Simulation summary

Crystal	Space group	Theory	Remark	Result	measured
manganese germanium diphosphide chalcopyrite	-	PBE+D3	D3 may have made this false	lattice constant a 5.467 Å; lattice constant c 10.371 Å	-
uranium tetraboride	P4/mbm	revTPSS	-	lattice constant a 6.979 Å; lattice constant c 3.913 Å	a = 7.075, c = 3.979 Å (UB4 type, X-ray diffraction)
Ba4B11O20F	Cmc21	HSE06+D3	-	lattice constant a 18.736 Å; lattice constant b 10.629 Å; lattice constant c 8.570 Å	a = 18.811, b = 10.715, c = 8.603 Å (296 K, diffraction, on the paper's own axes)
LaAl	Cmcm	BLYP	-	lattice constant a 9.652 Å; lattice constant b 7.880 Å; lattice constant c 5.911 Å	-
beta-LiAl	Fd-3m	BLYP	-	lattice constant a 6.419 Å	a = 6.36 Å (B32 (NaTl type))
K2CuGa3Se6	C2/c	MS2	-	lattice constant a 11.049 Å; lattice constant b 11.075 Å; lattice constant c 20.828 Å; cell angle β 97.79 degrees	-
zircon-type ytterbium phosphate	-	PBE	-	lattice constant a 6.935 Å; lattice constant c 6.048 Å	a = 6.824, c = 5.98 Å (zircon)
CsAg5Te3	P42/mnm	SCAN	-	lattice constant a 14.671 Å; lattice constant c 4.555 Å	a = 14.67, c = 4.6 Å